Computed values

- ordered W₀.₅Mo₀.₅Se₂ (space group Pmma), two-dimensional (2D) nanosheet, 1-layer slab: DFT-HSE06 theoretical E_gap 2.08 eV [expt.: W0.5Mo0.5Se2 (monolayer, P63/mmc): optical gap = 1.57 eV (monolayer, 300 K, photoluminescence)]
- β-FeB (space group Pnma): optB88-vdW density of electronic states g(E) within roughly 0.2 eV on either side of the Fermi level 0.819 states/eV per atom, electron spin polarization in an energy window around EF -74.66 %, largest atomic spin magnetic moment 1.204 Bohr magnetons [expt.: ordered moment = 1.1 μB (for Fe, 4 K, magnetisation)]
- HfSnSi2O8 (space group I-4m2): DFT-PBE (remark: doubtful: it includes the strain energy of another functional's geometry) heat of formation -2.55 eV per atom
- ordered CuIn₀.₅Al₀.₅O₂ (101̄0) (space group P3̄m1), thickness t = 8.0 Å: MACE-MPA-0 (machine-learned potential) surface energy 0.52 J/m^2
- Al4 Ni3 (001) (space group C2/m), thickness t = 9.1 Å: DFT (LDA) (remark: doubtful: it includes the strain energy of another functional's geometry) surface energy 1.69 J/m^2
- Nb1 O5 Ta1 (100) (space group Pmn2₁), thickness t = 7.7 Å: PBE+rVV10L VBM depth below vacuum 6.53 eV
- Y2ScAlN4 (space group R3m): MACE-MPA-0 (machine-learned potential) (remark: without LO-TO splitting) highest Γ-point phonon frequency 619 cm-1
- MgGeN2 (space group P3m1), (11-20) surface, 6.4 Å film: DFT-PBEsol theoretical direct band gap 1.108 eV [expt.: MgGeN2 (Pna21): band gap = 4.28 eV (film, optical transmittance)]